Formula; Method; Mean atomic volume [Å^3/atom]; experimental value
xenotime O₄PYb; r²SCAN+D3; 11; volume 11.52 Å³/atom (diffraction)